DFT results

As measured, PbCuAsS3 (Pmn21) has a band gap of 1.31 eV (orthorhombic). According to PBE0, orthorhombic PbCuAsS3 in Pmn2_1, No. 31 (geometry optimized with r2SCAN) has a computed E_g (direct) of 2.38 eV.
When GaP (F-43m) is measured, the band gap is 2.26 eV (zinc blende, indirect). According to r2SCAN0, zinc-blende GaP in F-43m, No. 216 (geometry optimized with r2SCAN) has a computed E_gap of 3.06 eV.
Experimentally, RbSc(SeO3)2 (P63mc) has a volume of 16.57 Å³/atom (298 K, diffraction). At the revPBE level, hexagonal RbSc(SeO3)2 in P6_3mc, No. 186 shows a volume of 19.1 Å3/atom.
In the lab, SrCrO4 (P21/c) shows a formation enthalpy of -1435 kJ/mol (monoclinic). According to r2SCAN, monoclinic SrCrO4 in P2_1/c, No. 14 has a formation energy from the elements of -2.55 eV atom⁻¹.
At the PBE level, OsGe2 in C2/m shows a volume of 16.1 Å3/atom.
According to HSE06+D3, lead chlorapatite (Pb5(PO4)3Cl) has a formation energy from the elements of -1.96 eV atom⁻¹.
In the lab, InSb2S4Cl (C2/m) shows a = 19.877, b = 3.852, c = 11.484 Å (293 K, X-ray diffraction, on the paper's own axes). At the PBE+D3 level, monoclinic InSb2S4Cl in C2/m, No. 12 shows a lattice constant a of 19.703 Å, a cell length b of 3.857 Å, a c-axis lattice parameter of 11.359 Å and an angle β between lattice vectors a and c of 118.13 °.
Experiment gives In2Te3 (sphalerite, high-temperature, F-43m) a band gap of 1.0 eV (298 K, approximate). At the r2SCAN+rVV10 with independent particles and HSE06's gap, where absorption reaches 1 per μm level, orthorhombic In2Te3 in Imm2, No. 44 (cell and ions relaxed in r2SCAN+rVV10) shows a computed optical energy gap of 1.31 eV.
When YAsO4 (I41/amd) is measured, the volume is 12.40 Å³/atom (diffraction). According to r2SCAN, zircon-type YAsO4 in I41/amd has a volume of 13.1 Å3/atom.
As measured, Hf3Si2 (P4/mbm) has a = 6.988, c = 3.675 Å (X-ray diffraction). According to BLYP, Hf3Si2 in P4/mbm has a lattice constant a of 7.091 Å and a c-axis lattice parameter of 3.733 Å.
As measured, CsInTe2 (C2/c) has a volume of 42.56 Å³/atom (293 K, diffraction). At the r2SCAN level, CsInTe2 in C2/c shows a volume of 44.5 Å3/atom.
As measured, NiSi (Pnma) has a = 5.186, b = 3.331, c = 5.625 Å (powder X-ray diffraction, on the paper's own axes). According to RPBE, MnP-type NiSi in Pnma, No. 62 has a lattice constant a of 5.217 Å, a cell length b of 3.374 Å and a c-axis lattice parameter of 5.672 Å.
At the vdW-DF-cx level, rhombohedral B6O in R-3m, No. 166 shows a computed E_g (direct) of 1.90 eV.
Experimentally, Tl6SI4 (P4/mnc) has a formation enthalpy of -595 kJ/mol (at 298 K, by electromotive force measurements). According to optB86b-vdW, tetragonal Tl6SI4 in P4/mnc, No. 128 has a formation energy from the elements of -0.58 eV atom⁻¹.
When Ba5(BO3)3F (Pnma) is measured, the optical gap is 5.42 eV (orthorhombic, Sr5(BO3)3F type, single crystal, 80 K, optical absorption). At the DD-RSH-CAM with spin-orbit coupling level, orthorhombic Ba5(BO3)3F in Pnma, No. 62 (geometry optimized with r2SCAN) shows a computed E_gap of 7.73 eV.
At the PBEsol level, Hg3AsS4Cl in P63mc shows a formation energy from the elements of -0.27 eV atom⁻¹.